DFT results

Task: estimate the BEEF-vdW result for TiVInC [P63mc] (remark: doubtful: it includes the strain energy of another functional's geometry).
Answer: E_form -0.50 eV atom⁻¹

Task: estimate the SevenNet-0 (machine-learned potential) result for Zr3Hf4C2N5 [I4mm].
Answer: E_form -1.56 eV atom⁻¹

Q: What does optB86b-vdW give for AlNaSe2 [I4/mcm] (remark: doubtful: it includes the strain energy of another functional's geometry)?
A: The E_form is -1.05 eV atom⁻¹.

Q: What does r²SCAN give for In4CuPt2 [R-3m]?
A: The E_form is -0.41 eV atom⁻¹.

Q: What does PBEsol give for Al3Zn6Au2AgLa12 [C2]?
A: The E_form is -0.36 eV atom⁻¹.

Task: estimate the vdW-DF2 result for PtTbP [P-6m2] (remark: doubtful: it includes the strain energy of another functional's geometry).
Answer: E_form -1.09 eV atom⁻¹

Q: What does PBEsol give for La2BiSbO4Te2 [Amm2]?
A: The E_form is -2.00 eV atom⁻¹.

Task: estimate the PET-OMat-S (machine-learned potential) result for Cu4MnTeSe3 [Cm].
Answer: E_form -0.19 eV atom⁻¹

Q: What does PBEsol give for Pt3PdCoNiSi6 [Pm]?
A: The E_form is -0.61 eV atom⁻¹.

Task: estimate the PET-MAD-S 1.6 (machine-learned potential) result for InRb2Br5 [P4/mmm].
Answer: E_form -1.64 eV atom⁻¹

Task: estimate the r2SCAN+rVV10 result for a freestanding sheet of TcNa2I6 [R-3] (1 layer thick).
Answer: E_form -0.80 eV atom⁻¹

Q: What does LDA give for Ni2Co2Fe [R3m] (remark: doubtful: it includes the strain energy of another functional's geometry)?
A: The E_form is 0.06 eV atom⁻¹.

Task: estimate the HSE06 result for Al3NiRu4Ge2 [C2/m].
Answer: E_form -0.73 eV atom⁻¹

Q: What does GAM give for VO2 [C2/m]?
A: The E_form is -1.89 eV atom⁻¹.
In experiments on V2O4 (monoclinic distorted rutile, P21/c), the formation enthalpy is -341.2 kcal/mol (298.15 K).

Q: What does r²SCAN give for K2NiF4-type Ca2SiO4 [I4/mmm]?
A: The E_form is -3.17 eV atom⁻¹.
In the lab, Ca2SiO4 (β (larnite), P21/c) shows a formation enthalpy of -2255 kJ/mol (298.15 K).

Task: estimate the HSE06 result for β-Sr2SiO4 [P21/c].
Answer: E_form -3.16 eV atom⁻¹
In the lab, it shows a formation enthalpy of -2329 kJ/mol (monoclinic).

Task: estimate the r²SCAN result for Zr2NbCN2 [I4/mmm].
Answer: E_form -1.52 eV atom⁻¹

Q: What does PET-OMat-S (machine-learned potential) give for AuRuTi2 [P4/mmm]?
A: The E_form is -0.52 eV atom⁻¹.

Task: estimate the PET-MAD-S 1.6 (machine-learned potential) result for In4IrCa [Pmma].
Answer: E_form -0.47 eV atom⁻¹

Q: What does r²SCAN give for a freestanding sheet of Zr2PS2 [R-3m] (1 layer thick) (remark: doubtful: it includes the strain energy of another functional's geometry)?
A: The E_form is -1.68 eV atom⁻¹.

Task: estimate the HSE06+D3(BJ) result for Mo4TaSe10 [P1] (remark: doubtful: it includes the strain energy of another functional's geometry).
Answer: E_form -0.77 eV atom⁻¹

Task: estimate the PBEsol result for Ru2Ba6N6O [R-3].
Answer: E_form -0.82 eV atom⁻¹

Task: estimate the optPBE-vdW result for MgCu2SiS2TeSe [Cm].
Answer: E_form -0.59 eV atom⁻¹

Task: estimate the r²SCAN result for RuFeSc10 [P-1].
Answer: E_form -0.10 eV atom⁻¹

Task: estimate the r²SCAN result for Mg2Hg2STe3 [Pm].
Answer: E_form -0.65 eV atom⁻¹

Q: What does rev-vdW-DF2 give for Mo2Se3Te [P2/m]?
A: The E_form is -0.55 eV atom⁻¹.

Q: What does PBEsol give for CrZr3O [Cmcm]?
A: The E_form is -1.06 eV atom⁻¹.

Q: What does BEEF-vdW give for NbTa3Pb2Ba2O12 [I4mm] (remark: doubtful: it includes the strain energy of another functional's geometry)?
A: The E_form is -2.50 eV atom⁻¹.

Task: estimate the MS0 result for Cu5Co2 [Immm] (remark: doubtful: it includes the strain energy of another functional's geometry).
Answer: E_form 0.00 eV atom⁻¹

Task: estimate the HSE06 result for Al8Ru [I4/mmm] (remark: doubtful: it includes the strain energy of another functional's geometry).
Answer: E_form -0.20 eV atom⁻¹

Q: What does r²SCAN give for GaAlSSe2 [Cc]?
A: The E_form is -0.91 eV atom⁻¹.

Q: What does PBEsol give for NiLu [Pnma]?
A: The E_form is -0.48 eV atom⁻¹.
When it is measured, the formation enthalpy is -95 kJ/mol (give or take 0.023, by high-temperature direct synthesis calorimetry).